Simulation summary

rhombohedral Co3NiGeSi3 (R3) | PBEsol | lattice parameter along the a axis 6.273 Å | c lattice constant 7.758 Å | mass density 7.394 g/cm3 | mean distance to the closest neighbouring atom 2.316 Å | distance from cobalt to the closest atom in its first coordination shell 2.300 Å | distance from Co to its farthest first-shell neighbor 2.775 Å
monoclinic TaTi2Ni2Si3 (Pm) | vdW-DF | ΔHf -0.28 eV/atom
monoclinic SiGeO4 (P2_1/c), (001) biaxial strain, ε = +0.75% | r²SCAN | hole effective mass (harmonic mean over directions) 1.304 m₀ | energy relative to the unstrained structure 1.348 meV atom⁻¹ | ⟨σ∥⟩ (tension positive) 3.821 GPa
L12 Pt3Fe (Pm-3m) | PBE (remark: not the ground state) | cell volume per atom 15.0 Å³/atom; vs experiment: volume = 14.42 Å³/atom (diffraction)
tetragonal ScAlN2 (P4/mmm), pressure: 9 GPa | PBE | lattice parameter along the a axis 3.024 Å | c lattice constant 4.294 Å | mass density 4.228 g/cm3 | mean distance to the closest neighbouring atom 2.138 Å | distance from scandium to the closest atom in its first coordination shell 2.138 Å | distance from Sc to its farthest first-shell neighbor 2.147 Å
wurtzite InSb (P6_3mc), +0.75% axial strain in the [1-100] direction | PET-OMAD-S (machine-learned potential) (remark: without LO-TO splitting) | ω_max(Γ) 173 1/cm; vs experiment: unstrained InSb (zincblende, F-43m): highest zone-centre phonon = 179.6 cm⁻¹ (300 K, polarized micro-Raman)
Cs4ZrSnI12 (R-3m), +2.25% biaxial strain in the (11-20) plane | PET-MAD-S 1.6+D3(BJ) (machine-learned potential) | energy relative to the unstrained structure 3.053 meV atom⁻¹ | ⟨σ∥⟩ (tension positive) 0.532 GPa
CuSbSe2 (P3m1) | PBEsol | density of states within about 0.2 eV of the Fermi energy 0.492 states/eV per atom | average vF 3.998 10⁵ m/s